First-principles data

## Mn<sub>6</sub>CoIr (space group No. 139)
r2SCAN results
density: 8.95 g/cm^3
energy above the lowest-energy combination of other phases: 51 meV per atom
cohesive energy per atom: 4.12 eV atom⁻¹
DOS at the Fermi level: 0.46 per eV per atom

## CoRuO<sub>3</sub> (space group No. 2)
r2SCAN+U results
atomic volume: 10 Å^3/atom

## La3MoAs5 (space group P4/nmm)
r2SCAN+rVV10 results
net magnetization: 0.0 Bohr magnetons per atom

## Dy<sub>2</sub>PdGeO<sub>6</sub> (space group No. 11)
r2SCAN results
atomic volume: 13 Å^3/atom

## GaAl2V3O12 (space group C2), (10-1) surface
r2SCAN results
γ<sub>surf</sub>: 0.9 J m⁻²

## EuTiCr<sub>3</sub>As<sub>5</sub> (space group No. 62)
r2SCAN results
net magnetization: 0.0 Bohr magnetons per atom

## Cu4TaO4 (space group P21/c)
r2SCAN results
enthalpy of formation: -1.3 eV atom⁻¹

## cubic niobium-tin
r2SCAN results
remark: the magnetic order is undecided
net magnetization: 0.1 Bohr magnetons per atom

## NaLiLu<sub>2</sub>(NO<sub>3</sub>)<sub>8</sub> (space group No. 1)
HSE06 results
enthalpy of formation: -0.9 eV atom⁻¹

## ZrFeSb (space group No. 216), double counting: fixed, bands: r2scan, kelvin: 600
r2SCAN+DMFT at 600 K with a fixed double counting results
magnetic-ion contribution to the states at the poorer edge of the DMFT gap (0 if there is no gap or a wide band sets it): 0.00 %

## Pt<sub>2</sub>GaAlTe<sub>5</sub> (space group No. 164), NSP calculation
r2SCAN+rVV10 results
density: 8.18 g/cm^3
cohesive energy per atom: 3.77 eV atom⁻¹
DOS at the Fermi level: 0.375 per eV per atom

## beryllium sulfate (BeSO<sub>4</sub>) (space group No. 82)
HSE06 results
theoretical band gap: 9.1 eV

## Nb<sub>4</sub>V<sub>3</sub>Mn<sub>11</sub> (001) (space group No. 123)
PBEsol results
γ<sub>surf</sub>: 2.6 J m⁻²

## Sn<sub>2</sub>VO<sub>3</sub>(BO<sub>3</sub>) (space group No. 4)
r2SCAN+rVV10 results
density: 5.02 g/cm^3
energy above the lowest-energy combination of other phases: 97 meV per atom
cohesive energy per atom: 5.65 eV atom⁻¹

## KMn<sub>4</sub>As<sub>3</sub> (space group No. 123)
r2SCAN results
shear elastic modulus: 19 GPa
Young's modulus (Y): 49 GPa

## Ga<sub>2</sub>RuO<sub>6</sub> (space group No. 33)
HSE06 results
net magnetization: 0.0 Bohr magnetons per atom

## A15 Nb3Ge (space group Pm-3n)
r2SCAN results
density: 8.56 g/cm^3
energy above the lowest-energy combination of other phases: 50 meV per atom
cohesive energy per atom: 6.13 eV atom⁻¹
DOS at the Fermi level: 1.34 per eV per atom
expt.: density 8.47 g/cm³ (β-W type, X-ray density)

## FeGa3O6 (space group P-6m2)
HSE06 results
theoretical E<sub>g</sub> (direct): 3.23 eV
expt.: Ga1.5Fe0.5O3 (alloy, C2/m): smallest direct gap 3.68 eV (film, doped, optical transmission)

## La<sub>2</sub>V<sub>2</sub>Ge<sub>3</sub> (space group No. 63)
r2SCAN results
density: 6.52 g/cm^3
energy above the lowest-energy combination of other phases: 116 meV per atom
cohesive energy per atom: 4.72 eV atom⁻¹
DOS at the Fermi level: 0.54 per eV per atom

## Ti<sub>2</sub>RuO (space group No. 63)
r2SCAN results
atomic volume: 12 Å^3/atom

## Cs2ErInBr6 (space group P21/c)
HSE06 under pressure (with r2SCAN+rVV10's cells and pressures) results
remark: 4f levels left out
volume deformation potential a<sub>V</sub> of the smallest direct HSE06 gap: 3.83 eV

## AuSnO(BO<sub>3</sub>) (space group No. 63)
r2SCAN+rVV10 results
density: 6.87 g/cm^3
energy above the lowest-energy combination of other phases: 279 meV per atom
cohesive energy per atom: 5.07 eV atom⁻¹
DOS at the Fermi level: 0.03 per eV per atom

## TiCu<sub>3</sub>Si<sub>3</sub> (space group No. 191)
r2SCAN results
net magnetization: 0.0 Bohr magnetons per atom

## VCr<sub>2</sub>Cu (space group No. 129)
r2SCAN results
largest local moment: 2.53 Bohr magnetons
spontaneous magnetization: 0.00 T
Fermi-level spin polarization magnitude: 0.00 %

## YAg<sub>3</sub>PdO<sub>4</sub> (space group No. 15)
r2SCAN results
atomic volume: 14 Å^3/atom

## Fe<sub>3</sub>Pd (space group No. 225)
r2SCAN results
shear elastic modulus: 67 GPa
Young's modulus (Y): 180 GPa

## Cu12Mo3O16(SO4)5 (space group Pm)
r2SCAN+U results
theoretical band gap: 1.4 eV

## Zn<sub>4</sub>As<sub>2</sub>Se (space group No. 10)
r2SCAN+rVV10 results
atomic volume: 21 Å^3/atom

## BiCu<sub>2</sub>O<sub>2</sub>(PO<sub>4</sub>) (space group No. 62)
r2SCAN+rVV10 results
shear elastic modulus: 49 GPa
Young's modulus (Y): 130 GPa

## Heusler Co<sub>2</sub>FeIn (331)
r2SCAN results
γ<sub>surf</sub>: 1.8 J m⁻²

## KLaRe<sub>2</sub>O<sub>6</sub> (space group No. 65)
HSE06 results
net magnetization: 0.0 Bohr magnetons per atom

## Fe12V5O26(PO4) (space group C2)
r2SCAN+U results
enthalpy of formation: -2.0 eV atom⁻¹